{"compound": "V2TaSiC4", "space_group": "P3m1", "method": "mBEEF", "calculated band gap [eV]": 0.00}
{"compound": "Al2In3P3Sb2", "space_group": "Imm2", "method": "r2SCAN+D3(BJ)", "calculated band gap [eV]": 0.54}
{"compound": "ordered Si0.5Ge0.5", "space_group": "Imm2", "system": "-2.4% (001) biaxial strain, out-of-plane dimension fixed", "method": "evGW0@r2SCAN", "calculated band gap [eV]": 0.46, "expt.": "Si0.5Ge0.5 (alloy, amorphous): optical gap = 1.45 eV (film, hydrogenated a-Si,Ge:H, about 50 at.% Ge, glow discharge, Tauc plot)"}
{"compound": "Zr3GeSn2", "space_group": "P3m1", "method": "DFT-HSE06", "calculated band gap [eV]": 0.00}
{"compound": "Sr2SSe", "space_group": "R-3m", "method": "DFT-HSE06", "calculated band gap [eV]": 3.11}
{"compound": "ZnHg3Te4", "space_group": "R3m", "system": "on the lattice of ZnCd3Te4", "method": "DFT-HSE06", "calculated band gap [eV]": 0.28}
{"compound": "Cs4SiGeS6", "space_group": "Cm", "system": "at 4 GPa", "method": "DD-r2SCANH", "calculated band gap [eV]": 4.80}
{"compound": "high-temperature hexagonal barium aluminum oxide", "system": "+1.5% uniaxial deformation along [0001]", "method": "v2-sregTM", "calculated band gap [eV]": 3.90, "expt.": "BaAl2O4 (P63): optical gap = 6.5 eV (roughly, at 10 K, by ultraviolet excitation spectroscopy, on a powder)"}
{"compound": "GaP (gallium monophosphide)", "space_group": "P6_3/mmc", "system": "at p = 2 GPa", "method": "r2SCAN+rVV10", "calculated band gap [eV]": 0.00, "expt.": "GaP (cubic, F-43m) at ambient pressure: band gap = 2.26 eV (300 K)"}
{"compound": "SnPb5Te6", "space_group": "P-3m1", "method": "optB88-vdW", "calculated band gap [eV]": 0.67}
{"compound": "Y2ScInN4", "space_group": "Cmmm", "system": "-3% uniaxial strain along [010], other dimensions held", "method": "DFT-PBEsol", "calculated band gap [eV]": 0.61}
{"compound": "zinc-blende CdS", "space_group": "F-43m", "system": "+1% uniaxial strain along [110]", "method": "DFT-HSE06", "calculated band gap [eV]": 1.87, "expt.": "unstrained CdS (zincblende, F-43m): band gap = 2.4 eV (300 K, direct)"}
{"compound": "NaBGeO4", "space_group": "I-4", "method": "r2SCAN0", "calculated band gap [eV]": 7.66}
{"compound": "TaBiSr2O6", "space_group": "Fm-3m", "method": "evGW0@r2SCAN", "calculated band gap [eV]": 3.48}
{"compound": "stannite SnCdAg2Se4", "system": "biaxially strained by +1.5% in the (110) plane", "method": "GW (G0W0@r2SCAN)", "calculated band gap [eV]": 0.45}
{"compound": "ZrLiNaSe3", "space_group": "C2/m", "system": "biaxially strained by +0.8% in the (001) plane", "method": "DFT-r2SCAN", "calculated band gap [eV]": 1.53}